{"compound": "PbSmO(BO₃)", "space_group": "No. 38", "method": "PBEsol", "volumetric mass density [g/cc]": 7.28}
{"compound": "antiperovskite FeNi₃N", "observed": "(Fe0.25Ni0.75)4N (alloy, γ' perovskite-type, Pm-3m): saturation moment per atom = 0.678 μB (powder, 80 K, vibrating sample magnetometer)", "method": "r²SCAN", "maximum on-site magnetic moment [μ_B]": 3.36, "J_s [T]": 0.97, "magnitude of the spin polarisation P at the Fermi energy [%]": 68, "energy by which FM order is favored over the best competing order [meV per magnetic atom]": 6}
{"compound": "BaPdAs₂", "space_group": "No. 63", "method": "r²SCAN", "net magnetization [μ_B/atom]": 0.00}
{"compound": "SrGa2AsH2", "space_group": "P1", "method": "r²SCAN", "calculated lowest direct bandgap [eV]": 1.05}
{"compound": "PbFCl-type ZrOS", "method": "a calculation of effective masses (r2SCAN on HSE06's structure, without spin-orbit coupling)", "mean hole effective mass m_h* [m0]": 0.57, "electron density-of-states effective mass [m0]": 0.46, "lightest principal electron mass [m0]": 0.35, "heaviest principal electron mass [m0]": 0.80, "CB to CB+1 separation ΔE at the CBM k-point [eV]": 0.89, "density of states effective mass of holes m_dh [m0]": 1.13}
{"compound": "PbGeS2", "space_group": "P21/m", "method": "rev-vdW-DF2", "net magnetization [μ_B/atom]": 0.00}
{"compound": "Ba₂NI", "space_group": "No. 164", "method": "r2SCAN+rVV10", "formation energy per atom [eV atom⁻¹]": -1.31}
{"compound": "Rb₂TlI₃", "space_group": "No. 164", "method": "r²SCAN", "formation energy per atom [eV atom⁻¹]": -1.40}
{"compound": "Li₂SnGeO₄", "space_group": "No. 8", "method": "PBEsol", "volumetric mass density [g/cc]": 4.63}
{"compound": "MgUB₂O₇", "space_group": "No. 57", "observed": "volume = 12.82 Å³/atom (diffraction)", "method": "r²SCAN", "volume [Å^3/atom]": 12.9}
{"compound": "NaBiP₂S₆", "space_group": "No. 4", "method": "r²SCAN", "volume [Å^3/atom]": 23.0}
{"compound": "Rb2NaCuS2", "space_group": "Ibam", "method": "r2SCAN+rVV10", "net magnetization [μ_B/atom]": 0.00}
{"compound": "BaMg₂Cd₂", "space_group": "No. 139", "system": "wavelength: 300, thickness: 10", "method": "PBEsol, from the optical spectrum", "Drude plasma frequency [eV]": 5.26}
{"compound": "AlSbI₅", "space_group": "No. 12", "system": "element: Sb", "method": "PET-MAD, harmonic (on a structure that the potential relaxed and DFT didn't)", "MLIP-predicted lowest ω_opt(Γ) (< 0 if imaginary) [cm-1]": -26, "ML-potential frequency of the top Gamma-point phonon excluding the LO shift [cm-1]": 400, "phonon ω_min over cell-doubling q (ML potential, < 0 if imaginary) [cm-1]": -35, "frequency of the most unstable phonon mode with a machine-learned interatomic potential (negative, or 0 if all modes are stable) [cm-1]": -35, "MLIP maximum phonon frequency [cm-1]": 416}
{"compound": "TlAgTe", "space_group": "No. 216", "observed": "TlAgTe (Pnma): formation enthalpy = -62.8 kJ/mol (298 K, EMF)", "method": "r²SCAN", "formation energy per atom [eV atom⁻¹]": -0.18}
{"compound": "HfNF", "space_group": "P4/nmm", "method": "HSE06", "calculated lowest direct bandgap [eV]": 4.33, "volumetric mass density [g/cc]": 9.71}
{"compound": "MgPtGe", "space_group": "F-43m", "method": "PBE", "volume [Å^3/atom]": 19.0}
{"compound": "Ge₃Br₂Cl₄", "space_group": "No. 2", "method": "HSE06", "calculated lowest direct bandgap [eV]": 3.52}
{"compound": "Ca₂RuH₆", "space_group": "No. 225", "method": "r²SCAN", "formation energy per atom [eV atom⁻¹]": -0.71}
{"compound": "ThRu2P2", "space_group": "P-3m1", "method": "PBEsol, quasi-harmonic to first order", "α_L (directional mean, 300 K, PBEsol) [ppm/K]": 5.7, "mean linear CTE (300–1000 K, PBEsol) [ppm/K]": 6.2, "thermodynamic Gruneisen parameter γ_th from PBEsol at T = 300 K": 1.43, "PBEsol temperature derivative of pressure at constant volume at 300 K [MPa/K]": 3.06}
{"compound": "NaTa(BO₃)₂", "space_group": "No. 147", "method": "HSE06", "volume [Å^3/atom]": 13.6}
{"compound": "CuGaCl₄", "space_group": "No. 112", "method": "r2SCAN+rVV10", "volumetric mass density [g/cc]": 3.23, "signed distance to the hull of all other phases (positive above) [meV/atom]": -34, "atomisation energy per atom [eV atom⁻¹]": 3.22}
{"compound": "Ba₂PdO₂Cl₂", "space_group": "No. 139", "method": "r²SCAN", "calculated bandgap [eV]": 0.00}
{"compound": "MnNiAl₂", "space_group": "No. 123", "observed": "Ni0.5Mn0.5Al (alloy, Pm-3m): saturation moment per atom = 0.385 μB (4 K, vibrating sample magnetometry)", "method": "r²SCAN", "net magnetization [μ_B/atom]": 0.71}
{"compound": "BaRh₄Bi₁₂", "space_group": "No. 204", "method": "a learned potential, quasi-harmonic to first order, on a structure that the potential relaxed and DFT didn't", "MLIP-predicted CLTE at T = 300 K, averaged over the three axes [ppm/K]": 10.3, "average coefficient of linear thermal expansion between 300 and 1000 K from a machine-learned interatomic potential [ppm/K]": 10.5, "average Grüneisen parameter at 300 K from a machine-learning potential": 1.56, "α_V K_T (300 K, ML potential) [MPa/K]": 2.34, "lattice thermal expansion coefficient (1/a)(da/dT) at 300 K with an ML potential [ppm/K]": 10.3, "linear thermal expansion coefficient along the b axis at 300 K from a machine-learned potential [ppm/K]": 10.3}
{"compound": "Li₅Cu₃Co₂O₁₀", "space_group": "No. 12", "system": "species: O2, start: crystal", "method": "r2SCAN+U", "mass loss as O₂ in the first decomposition step [%]": 3.2}
{"compound": "Li₄TiB₄", "space_group": "No. 164", "method": "PBEsol", "electrical resistivity of a square nanowire 8 nm wide at 300 K [μΩ·cm]": 20.8}
{"compound": "Sc3IF8", "space_group": "P4/mmm", "method": "r²SCAN", "formation energy per atom [eV atom⁻¹]": -3.92}
{"compound": "Rb₃Au₃P₂", "space_group": "No. 166", "system": "temperature: 600, doping: 19", "method": "a constant relaxation time in PBEsol", "Seebeck coefficient at 600 K and an electron concentration of 10¹⁹ cm⁻³ in the constant relaxation time approximation [uV/K]": -426, "Seebeck coefficient at 600 K and a hole concentration of 10¹⁹ cm⁻³ in the constant relaxation time approximation [uV/K]": 479}
{"compound": "Na₂SrGeO₄", "space_group": "No. 36", "method": "r²SCAN", "formation energy per atom [eV atom⁻¹]": -2.22}
{"compound": "Hf₂NbIn", "space_group": "No. 225", "method": "r2SCAN+rVV10", "volumetric mass density [g/cc]": 11.54, "signed distance to the hull of all other phases (positive above) [meV/atom]": 90, "atomisation energy per atom [eV atom⁻¹]": 5.80, "DOS at the Fermi level [per eV per atom]": 0.75}
{"compound": "SrAuSn₃", "space_group": "No. 107", "method": "r²SCAN", "hyperbolic bandwidth [eV]": 0.00, "CIE 1976 a,b chroma": 3, "L* value": 80, "a*": -1, "CIE 1976 colour parameter b*": -3, "minimum plasma energy over polarizations [eV]": 2.26}